Simulation summary

HSE06 predicts that the Mn-Fe-Pt compound Mn2FePt9 (space group P-3m1, #164) has a calculated band gap of 0.00 eV.

PBEsol predicts that In3B2Sb3P2 (space group C2/m, #12) has a ρ_calc of 6.361 g/cc, an average nearest-neighbor distance of 2.405 angstrom, an a-axis lattice constant of 17.41 angstrom, a lattice parameter b of 3.170 angstrom, a c-axis lattice parameter of 8.336 angstrom and a lattice angle β of the conventional cell of 115.8 degrees.

PBEsol predicts that Nb2WTiO8 (space group Cmmm) has a calculated band gap of 0.00 eV.

PBEsol predicts that Co6BSn2 (space group P-62m, #189) has a ΔHf of 0.03 eV atom⁻¹.

r2SCAN gives Hf5Ag3 (space group P4/mmm) a ΔHf of -0.05 eV atom⁻¹.

r2SCAN gives the hafnium zirconium palladium antimonide Hf3Zr3PdSb2 (space group P-62m, #189) (+1.5% biaxial strain in the (0001) plane) a N(E) within ~0.2 eV of EF of 0.519 states/eV per atom and a mean biaxial stress (tension positive) of 3.394 GPa.

r2SCAN predicts that the barium strontium cobalt oxide BaSrCo4O8 (space group P-3, #147) (+3% uniaxial strain along [0001]) has a magnetic moment per atom of 0.00 μB/atom.

rVV10 gives the hafnium iron nitride Hf2FeN (space group P6_3/mmc, #194) (remark: doubtful: it includes the strain energy of another functional's geometry) a ΔHf of -0.83 eV atom⁻¹.

r2SCAN gives HfSn2S4Se2 (space group P-3m1) (remark: doubtful: it includes the strain energy of another functional's geometry) a ΔHf of -0.91 eV atom⁻¹.

HSE06 gives CaMnF6 (space group R-3) (remark: doubtful: it relaxed to a cell whose proportions differ from the given one's by over 8%) a ΔHf of -3.08 eV atom⁻¹.

mBJ gives the magnesium zinc carbide MgZnC (space group P4_222, #93) a strong-absorption edge at α = 10 × 10⁴ cm⁻¹ of 2.488 eV, an optical reflectivity at a wavelength of 589 nm of 27.90 %, an index of refraction at 589 nm of 3.209, an extinction coefficient k at 589 nm of 0.299, an index of refraction at 193 nm of 2.326 and an extinction coefficient k at 193 nm of 2.148.

HISS gives the Ti-Co-Ni-Al compound Ti4CoNiAl5 (space group Pm, #6) a V/N of 15.0 Å^3/atom.

SG4 gives the hafnium zirconium titanium nitride Hf6ZrTiN2 (space group P4/mmm, #123) (P4/mmm order with 67% unlike pairs) a N(E) within ~0.4 eV of EF of 0.882 states/eV per atom.

r2SCAN+D3(BJ) predicts that Ga7N3As4 (space group R3m) (at 8 GPa) has a N(E) within ~0.4 eV of EF of 0.053 states/eV per atom.

HSE06 gives Sc2S2Te (space group P-3m1, #164) a calculated band gap of 1.64 eV.

TASK predicts that C4Cl4S3 (space group P-1, #2) (at 4.5 GPa) has a calculated direct gap Eg,dir of 2.040 eV.

PBEsol gives the Cr-Pt compound CrPt (space group Pmma, #51) (-3% biaxial strain in the (001) plane) a calculated band gap of 0.00 eV.

PET-OMat-S (machine-learned potential) predicts that the nickel selenide Ni2Se3 (space group R-3, #148) has a lowest zone-center optical phonon frequency (negative if imaginary) of 99.22 cm^-1.

Experimentally, FeCo2Ga (Fm-3m) has a saturation moment per atom of 1.292 μB. PBEsol+SOC predicts that the Fe-Co-Ga compound FeCo2Ga (space group P4/mmm, #123) has a magnetic moment per atom of 1.21 μB/atom.

r2SCAN gives the Fe-Ti-Ga compound FeTi2Ga2 (space group P4/mbm, #127) (+3% biaxial strain in the (001) plane) (remark: doubtful) a V/N of 15.6 Å^3/atom.

PET-OMAD-S (machine-learned potential) gives MoPt2-type VNi2 (+1.2% biaxial strain in the (001) plane) an E(ε) − E(0) of 4.005 meV atom⁻¹ and a mean biaxial stress (tension positive) of 4.776 GPa.

HSE06 gives TiCoNi2Al4 (space group P4/mmm) a N(E) within ~0.2 eV of EF of 0.248 states/eV per atom.

PET-OMat-S (machine-learned potential) gives TaCrIrNi (space group Pmmm) a GH of 109.3 GPa, a polycrystalline Young's modulus (Hill) of 281.1 GPa, a Poisson's ratio (Hill) of 0.286, a longitudinal acoustic velocity (polycrystalline average) of 4.998 km/s, a vt (polycrystal) of 2.735 km/s and a Debye temperature derived from elastic moduli of 379.0 K.

HSE06 predicts that the copper gold aluminum selenide CuAuAl2Se4 (space group I-4, #82) (at 1 GPa) has a calculated band gap of 1.83 eV.